Simulation summary

According to r2SCAN meta-GGA, trigonal Co6 Ga1 Mn5 (space group #164) has a largest atomic magnetic moment of 3.14 Bohr magnetons, a magnetization of 0.00 T, a Fermi-level spin polarization magnitude of 0.00 % and an E(lowest non-FM order) − E(FM) of -4 meV per magnetic atom.

At the r2SCAN+U level, rhombohedral Ca3 O6 W1 (space group #148) shows a modulus of rigidity of 53 GPa and an elastic modulus (E) of 138 GPa.

At the r2SCAN meta-GGA level, hexagonal Bi2 Lu6 Rh1(11-21) surface (space group #189) shows a γ_surf of 1.07 J/m².

At the Boltzmann equation in r2SCAN level, orthorhombic Hg1 Mg1 Se2 (space group #31) shows a wave-like tunneling fraction of the lattice thermal conductivity at 300 K from the Boltzmann transport equation with r2SCAN of 10.86 %, a κL,max/κL,min at 300 K (r2SCAN, BTE) of 2.29, a r2SCAN BTE phonon thermal conductivity κph in the direction of poorest heat conduction at 300 K of 0.54 W/m·K, an average frequency-normalised phonon broadening at 300 K at the r2SCAN level of 5.1 % and a directionally averaged lattice thermal conductivity κL at 300 K from the r2SCAN phonon BTE of 0.89 W/m·K.

At the r2SCAN, at 300 K with vibrations level, hexagonal Ba3 Cr1 N3 (space group #176) shows a phonon-corrected volume V at 300 K from the r2SCAN meta-GGA of 23.73 Å^3/atom.

At the r2SCANh level, double perovskite Sr2AlTaO6 (space group #225) (remark: without LO-TO splitting) shows a highest optical phonon frequency at Γ of 881 cm^-1.

According to r2SCAN meta-GGA, trigonal Mo4 Ta3 Ti2 (space group #164) has a modulus of rigidity of 56 GPa and an elastic modulus (E) of 154 GPa.

At the r2SCAN, from the Fermi surface level, LuNiSi2 (space group Cmcm) shows a mean plasma energy ħω_p of 4.87 eV.

According to r2SCAN meta-GGA, hexagonal Ca2 Ge3 Zn1(11-21) surface (space group #191) has a γ_surf of 0.68 J/m².

At the r2SCAN meta-GGA level, CsRuSe2 (space group C2/c) shows a mass density of 5.01 g cm⁻³, an E_hull (compound itself excluded from the hull) of 47 meV atom⁻¹ and a cohesive energy Ec of 3.74 eV atom⁻¹.

At the r2SCAN meta-GGA level, DyScS3 (space group Pnma) (remark: 4f levels left out) shows a computed band gap of 2.12 eV.

At the r2SCAN meta-GGA level, tetragonal Ir2 Nb1 Ti3 (space group #99) shows a ⟨ε2^inter⟩ (λ = 800–2500 nm) of 41.7, an average C_abs/V of a small sphere in water (λ = 700–1350 nm) of 3.22 μm² per μm³ and an average C_abs/V of a small sphere in water (λ = 400–700 nm) of 9.2 μm² per μm³.

At the r2SCAN meta-GGA level, orthorhombic Ba1 Ga2 Rh2(111) surface (space group #70) shows an electron work function of 2.74 eV.

At the phonons at Γ and the response to a field (r2SCAN+rVV10) level, rhombohedral Al1 As1 Cd1 Se1 (space group #160) (temperature: 300, bands: hse06, carriers: electrons, doping: 19) shows an εs (AMSET input) of 10.2 and an effective POP energy of 30 meV.

At the Boltzmann equation in r2SCAN, with In's mass set to 45 level, rhombohedral In1 S6 Sc3 (space group #146) (temperature: 300, mass of: In, mass: 45.0) shows a wave-like tunneling fraction of the lattice thermal conductivity at 300 K from the Boltzmann transport equation in r2SCAN with the mass of one element altered of 8.52 %, a Γ_4ph/Γ_total of heat-carrying phonons at 300 K (r2SCAN, BTE, mass of one element changed) of 6.2 %, a phonon mean free path at 50% cumulative lattice thermal conductivity at 300 K (BTE, r2SCAN, one element's mass changed) of 30.2 nm, a κph,a (300 K, r2SCAN BTE, modified mass for one atomic species) of 3.89 W/m·K, a r2SCAN lattice thermal conductivity κ_lat in the b direction at 300 K from the Boltzmann transport equation with one element's mass altered of 3.89 W/m·K and a κL along c at 300 K (r2SCAN BTE, mass of one atomic species changed) of 4.88 W/m·K.

At the r2SCAN meta-GGA level, monoclinic Ac1 Ag1 Se2(011) surface (space group #14) shows a γ_surf of 0.53 J/m².

At the r2SCAN meta-GGA level, cubic B12 Ca1 Nd1 (space group #225) (remark: 4f moments left out) shows a magnetic moment per atom of 0.00 μ_B/atom.

According to Boltzmann equation in r2SCAN, rhombohedral Lu6 O12 W1 (space group #148) has a wave-like tunneling fraction of the lattice thermal conductivity at 300 K from the Boltzmann transport equation with r2SCAN of 13.03 % and an average phonon linewidth-to-frequency ratio at 300 K from the Boltzmann transport equation with r2SCAN of 2.44 %.

At the the Boltzmann equation for a metal (r2SCAN, scaled by Ziman's formula, with PBEsol's spin-orbit correction) level, orthorhombic Ag1 K1 Pt1 (space group #74) shows a r2SCAN Ziman electron-phonon resistivity at 77 K, SOC-corrected where applicable of 9.74 μΩ·cm.

At the r2SCAN meta-GGA level, orthorhombic Mg1 Pt1 Sr1 (space group #62) shows a computed band gap of 0.00 eV.

In experiments on Ti3O5 (C2/c), the density is 4.35 g/cm³ (γ, monoclinic, X-ray density). At the r2SCAN meta-GGA level, gamma-Ti3O5 shows a mass density of 4.35 g cm⁻³, an E_hull (compound itself excluded from the hull) of 7 meV atom⁻¹ and an electronic DOS g(EF) of 0.47 per eV per atom.

According to r2SCAN, with independent particles, cubic C1 Fe3 V3 (space group #227) has a film k at 193 nm of 2.32 and a 193 nm refractive index (RI) of the film of 1.39.

According to r2SCAN+rVV10, orthorhombic Al1 Lu3 O6 (space group #36) has a mass density of 8.83 g cm⁻³, an E_hull (compound itself excluded from the hull) of 31 meV atom⁻¹ and a cohesive energy Ec of 7.23 eV atom⁻¹.

According to r2SCAN+rVV10, orthorhombic Ag2 Se2 Sn1 Te1(100) surface (space group #36) has an ionization potential (IP) of 5.41 eV.

According to r2SCAN, with independent particles, D03 Fe3Si has a film k at 193 nm of 1.74, a 193 nm refractive index (RI) of the film of 2.11 and a thickness giving an optical density (OD) of 3 at a wavelength of 193 nm of 60 nm.

At the r2SCAN meta-GGA level, cubic Ga16 Ir7 Sc6 (space group #225) shows a volume of 16.2 Å^3/atom.

Experimentally, Al3 Er5 Ge4 Ni3 (Pmmn) has a volume of 18.06 Å³/atom (295 K, diffraction). At the r2SCAN meta-GGA level, orthorhombic Al3 Er5 Ge4 Ni3 (space group #59) shows a volume of 17.9 Å^3/atom.

At the r2SCAN meta-GGA level, triclinic Ca1 Ge1 O5 Sn1 (space group #2) shows a modulus of rigidity of 57 GPa and an elastic modulus (E) of 146 GPa.

At the r2SCAN meta-GGA level, monoclinic Ag2 Cd1 S2 Se2 Sn1(100) surface (space group #5) (remark: may be polar) shows a γ_surf of 0.82 J/m².

At the HSE06 hybrid DFT level, monoclinic Bi4 Mg1 O9 (space group #13) shows a lattice thermal conductivity along the a axis at 300 K from the Boltzmann transport equation with HSE06 of 1.10 W/m·K, a BTE-calculated LTC along the b axis at 300 K using HSE06 of 1.22 W/m·K, a HSE06 κph(300 K) along the crystallographic c axis from the Peierls–Boltzmann equation of 1.38 W/m·K, a κ-weighted median phonon MFP (HSE06, BTE, 300 K) of 3.4 nm, a HSE06-BTE average κ_lat at 300 K with no isotope scattering of 1.23 W/m·K and a 4-phonon scattering normalised by total scattering for heat-transporting modes at 300 K (phonon Boltzmann equation, HSE06 hybrid DFT) of 12.5 %.

According to Meep, on r2SCAN, trigonal Fe5 Ir1 (space group #164) has a contrast for dense lines and spaces on the mask of 92.9 % and a best focus (BF) difference between two pitches on the photomask of 11.9 nm.

At the r2SCAN meta-GGA level, tetragonal Be1 Cu2 Ge1 Se4(102) surface (space group #121) shows an electron work function of 5.42 eV.